Calculated properties

PBEsol+DMFT at 600 K with a fixed double counting, paramagnetic run on orthorhombic SnTiSb (Fddd, #70) finished: DMFT spectral gap in the paramagnetic state = 0.0 eV, DMFT quasiparticle mass enhancement m*/mb = 1.20, Sommerfeld coefficient γ per formula unit from DMFT = 5.3 mJ/(mol K²), largest instantaneous local magnetic moment along one axis from DMFT = 1.66 Bohr magnetons, maximum persistent local moment μ_loc (one Cartesian component, paramagnetic DMFT) = 0.20 Bohr magnetons
r2SCAN meta-GGA run on ferroelectric potassium arsenate monobasic finished: shear modulus μ = 15 GPa, tensile modulus = 38 GPa
r2SCAN meta-GGA run on orthorhombic CuY2KS4 (Cmcm, #63) finished: average volume per atom = 22.7 Å³/atom [expt.: volume = 22.50 Å³/atom (diffraction)]
r2SCAN meta-GGA run on MgGa2SnN4 (I-42m), (111) surface (remark: may be polar) finished: surface energy σ = 2.25 J/m²
HSE06+D3 run on triclinic C12H7O3F (P-1, #2) finished: average volume per atom = 10.0 Å³/atom [expt.: volume = 9.90 Å³/atom (120 K, diffraction)]
PBEsol+DMFT at 600 K with a fixed double counting run on cubic Al16Fe7Ti6 (Fm-3m, #225) finished: spectral weight on magnetic ions normalised to the total at the poorer edge of the DMFT energy gap, assigned 0 if there is no gap or a broad band sets it = 0.00 %
r2SCAN+U run on monoclinic Mo3Cs2O10 (C2/c, #15) finished: K0 = 21 GPa
r2SCAN meta-GGA run on trigonal AlFe8Sc3 (P3m1, #156) finished: ΔHf = -0.14 eV per atom
r2SCAN meta-GGA run on orthorhombic Al9Co3Y2 (Cmcm, #63), (010) face, no spin finished: work function = 3.35 eV
r2SCAN+U run on monoclinic MoGd2O6 (C2/c, #15) finished: crystallographic density Dx = 7.07 g/cm3, decomposition energy (negative if stable) = -51 meV/atom
r2SCAN meta-GGA run on orthorhombic GaY3O (Cmcm, #63) finished: shear modulus μ = 57 GPa, tensile modulus = 140 GPa
HSE06, with r2SCAN's spin-orbit correction run on BeGeAsP (Cc) finished: calculated bandgap of the PV cell absorber = 1.32 eV
r2SCAN meta-GGA run on orthorhombic NiThSi3 (Cmmm, #65) finished: crystallographic density Dx = 7.17 g/cm3, decomposition energy (negative if stable) = 36 meV/atom, energy of cohesion = 5.57 eV per atom, total density of states (TDOS) at EF = 0.29 per eV per atom
r2SCAN meta-GGA run on orthorhombic CrSc3C4 (Immm, #71), no spin finished: ΔHf = -0.46 eV per atom
r2SCAN meta-GGA run on orthorhombic Ga2Ir (Cmcm, #63) finished: net spin moment = 0.00 μB per atom
r2SCAN meta-GGA run on rhombohedral Co2Mn5 (R-3m, #166), (01-15) face finished: surface energy σ = 2.00 J/m²
r2SCAN+rVV10 run on cubic ordered Hg0.25Cd0.75Te (P-43m, #215) finished: shear modulus μ = 13 GPa, tensile modulus = 37 GPa
HSE06 hybrid DFT run on tetragonal lanthanum orthovanadate (I41/amd, #141) finished: calculated smallest direct gap = 4.60 eV
HSE06 hybrid DFT run on tetragonal InAgBa2O4 (P4/mmm, #123) finished: calculated smallest direct gap = 3.20 eV
r2SCAN meta-GGA run on trigonal Mn8VHf3 (P3m1, #156) finished: ΔHf = -0.14 eV per atom
r2SCAN+rVV10 run on tetragonal GaCd2CuTe4 (I-42m, #121) finished: average volume per atom = 30.6 Å³/atom
G0W0@r2SCAN, before the exciton run on triclinic SnKS3 (P-1, #2) finished: calculated fundamental gap from G0W0 without electron–hole interaction = 2.82 eV
OFR2 run on tetragonal Heusler SnFeRh2 finished: net spin moment = 1.00 μB per atom [expt.: saturation moment per atom = 0.925 μB (tetragonally distorted Heusler, 4.2 K)]
HSEsol run on rhombohedral FeCuO3 (R-3, #148) finished: largest site-resolved magnetic moment = 3.86 Bohr magnetons, spontaneous magnetization = 0.74 T
derived from the RPA on the volume (on r2SCAN's orbitals) run on high-temperature clinoenstatite (magnesium metasilicate) (C2/c, #15) finished: RPA mass density = 3.09 g/cm3 [expt.: MgSiO3 (phase not stated): density = 3.192 g/cm³ (298 K)]
DFT (PBEsol) run on NaCl-type protactinium mononitride finished: shear modulus μ = 98 GPa, tensile modulus = 259 GPa
r2SCAN meta-GGA run on orthorhombic AlAu (Pnma, #62), (110) face finished: surface energy σ = 1.12 J/m²
r2SCAN meta-GGA run on orthorhombic Sn2Pd8Mg (Immm, #71) finished: ΔHf = -0.49 eV per atom
r2SCAN meta-GGA run on NbVNi (Amm2) finished: shear modulus μ = 84 GPa, tensile modulus = 223 GPa
the RPA on the spins' coupling (on r2SCAN+U's orbitals) run on trigonal VMg2O3 (P-3m1, #164) finished: RPA energy difference ΔE = E(AFM) − E(FM) = -258 meV per magnetic atom
r2SCAN meta-GGA run on cubic tripotassium antimonide finished: shear modulus μ = 8 GPa, tensile modulus = 21 GPa
r2SCAN+rVV10 run on monoclinic InSbS3 (P21/m, #11) finished: ΔHf = -0.52 eV per atom